First-principles data

[GGA-PBEsol] ZrC (P6/mmm): mean atomic volume = 13.3 Å3/atom; vs observed: ZrC (Fm-3m): volume 12.98 Å³/atom (298 K, diffraction)